1. Nb6 O11 Si2 (space group C2/m, No. 12): r2SCAN net magnetic moment 0.00 μB/atom
2. PbMgTeO6 (space group P-31c): r2SCAN+rVV10 density 6.97 g/cm³, energy above competing phases 64 meV/atom, cohesive energy 4.23 eV/atom
3. Hg1 O7 Zn6 (space group P21, No. 4), (001) facet: r2SCAN+rVV10 semilocal electron affinity 5.25 eV, semilocal ionisation energy 6.21 eV
4. Na3ScF6 (space group P21/c), (10-1) surface: r2SCAN+rVV10 ionization energy 8.45 eV
5. BSe (space group Cmc21), (001) surface: r2SCAN+rVV10 surface energy 0.14 J/m2
6. HfZrOsAu2 (space group I4mm): r2SCAN calculated band gap 0.00 eV
7. Al1 La1 O6 Sr1 Ti1 (space group Pmmm, No. 47): r2SCAN net magnetic moment 0.00 μB/atom
8. Bi8Se (space group P-3m1): r2SCAN+D4 density 9.79 g/cm³, energy above competing phases 96 meV/atom, states at Fermi level 0.76 per eV per atom
9. Cu3 I6 Y1 (space group Pmn21, No. 31): HSE06 calculated band gap 2.70 eV
10. Bi1 Mg2 O6 Ta1 (space group R3, No. 146), (11-20) facet: r2SCAN surface energy 1.11 J/m2
11. In1 Mg1 Sb1 Te1 (space group Pmn21, No. 31): r2SCAN density 4.65 g/cm³, energy above competing phases 52 meV/atom, cohesive energy 2.83 eV/atom
12. Al1 La1 O5 Sr2 (space group Ima2, No. 46): r2SCAN shear modulus 62 GPa, Young's modulus 156 GPa
13. Ba7 Bi7 O18 (space group R-3, No. 148): r2SCAN+U volume 18.6 Å³/atom
14. C8 Lu6 Ta3 (space group P-31m, No. 162), (2-1-11) facet: r2SCAN surface energy 1.42 J/m2
15. silver arsenate (space group P-43n, No. 218): HSE06 calculated band gap 1.32 eV; vs measured: band gap 1.6 eV (powder)
16. ordered GaSb0.25As0.25P0.5 (space group I-4, No. 82): r2SCAN+rVV10 volume 22.5 Å³/atom